DFT results

WNb [R3̄m, #166] by PBEsol → volume per atom 17.0 Å^3/atom
alpha-Ti₃C₂Si, +2.4% biaxial strain in the (0001) plane by MACE-MPA-0 (machine-learned potential) → volume per atom 12.4 Å^3/atom [experimental value: unstrained Ti3C2Si (P63/mmc): volume = 11.96 Å³/atom (diffraction)]
Al₉Ir₃Eu₂ [Cmcm, #63] by PBE+U → net magnetic moment μ 0.00 Bohr magnetons per atom
CdBaF₂Cl₂ [R3̄m, #166] by SCAN → calculated electronic band gap 3.19 eV
NaSn2As2 [R-3m] by rev-vdW-DF2 → lattice parameter a 4.050 angstrom, c-axis length 27.62 angstrom, D_calc 5.210 g/cm³, average nearest-neighbor distance ⟨d_NN⟩ 2.788 angstrom [experimental value: a = 4.004, c = 27.594 Å (trigonal layered, SnAs bilayers, hexagonal setting, powder XRD)]
Ca2OsGaO6 [Fm-3m] by r²SCAN (remark: not the ground state) → formation energy from the elements -2.21 eV atom⁻¹
ReWSe₄ [P2₁/m, #11] by optB88-vdW → volume per atom 21.7 Å^3/atom
NaCoO2 [P-3m1] by vdW-DF-cx (remark: doubtful: it includes the strain energy of another functional's geometry) → formation energy from the elements -1.46 eV atom⁻¹
AuPt [R3̄m, #166], +0.8% biaxial strain in the (0001) plane by optB88-vdW → DOS near E_F (about ±0.2 eV) 0.613 states/eV per atom, mean carrier speed at the Fermi energy 6.097 10⁵ m/s
AlGaCo₂ [P4/mmm, #123], +1.6% biaxial strain in the (100) plane by PBE (remark: without LO-TO splitting) → top zone-centre optical mode 338 cm-1
ZnHgCdS₃ [P3m1, #156] by Stillinger-Weber (force field) (remark: without LO-TO splitting) → top zone-centre optical mode 445 cm-1
GaInAsSb [Pm, #6] by r²SCAN → formation energy from the elements -0.28 eV atom⁻¹
CoCu₃N [R3m, #160] by PET-OMat-S (machine-learned potential) → formation energy from the elements 0.41 eV atom⁻¹
KLaSn2O6 [I-42m], -1.5% biaxial strain in the (001) plane by r²SCAN → calculated E_g (direct) 2.579 eV
Tl3I2Br [P-6m2] by PBEsol → formation energy from the elements -0.77 eV atom⁻¹
V₂YLaO₈ [I4̄m2, #119] by PBE → formation energy from the elements -3.01 eV atom⁻¹
SnTiBa₂O₆ [P4/mmm, #123], +0.75% uniaxial strain along [100] by PBEsol → c-axis length 8.083 angstrom, D_calc 6.634 g/cm³, average nearest-neighbor distance ⟨d_NN⟩ 2.166 angstrom, smallest first-neighbour distance of titanium 1.943 angstrom, longest Ti bond length in the first coordination shell 2.049 angstrom, mean ε_trans -0.183 %
PtHfS₄ [P2/m, #10], -1.5% uniaxial strain along [001] by PBE+D3(BJ) → calculated electronic band gap 0.63 eV
FeNiB2 [Amm2], -0.5% biaxial strain in the (001) plane by PBEsol → volume per atom 7.7 Å^3/atom
Na4SeSO8 [F222], -2.4% uniaxial strain along [100] by HSE06+D3(BJ) → calculated E_g (direct) 6.026 eV
In₄SbBi₃ [Amm2, #38], -1.6% uniaxial strain along [010] by PBE → DOS near E_F (about ±0.2 eV) 0.272 states/eV per atom
YGa3Al4N8 [Cm] by r²SCAN → formation energy from the elements -1.21 eV atom⁻¹
NbWS2Se2 [P3m1], -2.4% biaxial strain in the (0001) plane, other dimensions held by PBE+D3(BJ) → average nearest-neighbor distance ⟨d_NN⟩ 2.462 angstrom, smallest first-neighbour distance of selenium 2.531 angstrom, longest Se bond length in the first coordination shell 2.566 angstrom
Cu₃TeS₃Cl [R3m, #160], +0.5% biaxial strain in the (11-20) plane by PBE → electron effective mass m* 0.39 m_0